First-principles data

| compound | symmetry | functional | volume [Å³ per atom] | experiment |
|---|---|---|---|---|
| α-Sr2V2O7 | P-1 | r²SCAN | 15 | Sr2V2O7 (P41): volume = 14.50 Å³/atom (diffraction) |
| La3Au2N | Cmcm, orthorhombic | r2SCAN+rVV10 | 26 | - |
| WRe2B | Cmcm, orthorhombic | r²SCAN | 13 | - |
| ThSbTe | P4/nmm, tetragonal | r2SCAN+rVV10 | 30 | - |
| SrCaCoN2 | C2/m, monoclinic | r²SCAN | 17 | - |
| Zn2GeSiP4 | I-4 | r²SCAN | 19 | - |
| HfTaNi6 | P-6m2 | r²SCAN | 12 | - |
| AuGeTe | Pmn21, orthorhombic | DFT-LDA | 24 | - |
| DyIr6B4 | P6/mmm | r²SCAN | 14 | - |
| BiZn2O2(PO4) | Pnma, orthorhombic | r2SCAN+rVV10 | 12 | - |
| BiMg2FeO6 | R3, rhombohedral | r2SCAN+U | 11 | - |
| ScNiGe | Pnma, orthorhombic | r²SCAN | 15 | - |
| Rb2InAlF6 | Fm-3m, cubic | HSE | 18 | - |
| ScZrPt6 | P4/mmm, tetragonal | r²SCAN | 16 | - |
| Ag2GeTe2Se | Imm2, orthorhombic | r²SCAN | 29 | - |
| ZrNb2AlC2 | P63/mmc, hexagonal | r²SCAN | 14 | - |
| GeMoO4 | I41md | r2SCANh | 10 | - |
| KPbIO6 | P312, trigonal | HSE | 17 | - |
| Cs2CuO2 | I4/mmm, tetragonal | rev-vdW-DF2 | 26 | volume = 23.03 Å³/atom (diffraction) |
| Sc4GeTe4 | P-3m1, trigonal | r2SCAN+D4 | 27 | - |
| Mg3Ag7Ga2 | I4/mmm, tetragonal | r²SCAN | 17 | - |
| Hg2ZnS3 | Cmc21, orthorhombic | r²SCAN | 24 | - |
| InSiS3 | P-31m, trigonal | r2SCAN+rVV10 | 22 | - |
| ScWC2 | I41/amd, tetragonal | r²SCAN | 11 | - |